DFT results

WMoS₂Se₂ (No. 187) by B3LYP => calculated width of the largest electronic gap close to EF 1.463 eV, calculated HOMO-LUMO gap 1.463 eV [expt.: WMoS2Se2 (alloy, P63/mmc): optical gap 1.74 eV (nanostructure, UV-Vis absorbance)]
CaC₂N₂S₂ (No. 15), yttrium on the calcium site, 12.5% Y-doped by r2SCAN+D3(BJ)-ATM => net spin magnetization integrated over the cell 1 μB, largest local magnetic moment (spin contribution) 0.174 μB
Heusler ZrAu₂In, neutral hydrogen interstitial, 32 atoms per supercell by r2SCAN+D3(BJ)-ATM => electronic density of states near the Fermi level (within about 0.4 eV) 0.348 states/eV per atom
Zn₄CdS₄Se (No. 82) by r2SCAN => E_form -0.91 eV/atom
FePd3 (P63/mmc) by r2SCAN => unit cell dimension a 5.498 angstrom, lattice parameter c 4.399 angstrom
Cu₇Ge (No. 225), tin on the germanium site, 1/4 substitution by MS1 (remark: doubtful) => electronic density of states near the Fermi level (within about 0.4 eV) 0.303 states/eV per atom
(101̄0) Ca₃Ag₃AsSb₂ surface (No. 189), 19.0 Å thick layer by r2SCAN+D3(BJ) => WF 3.08 eV
Cu₂InAlSe₄ (No. 121) by HSE06 => calculated lowest direct band-gap energy E_dir 1.214 eV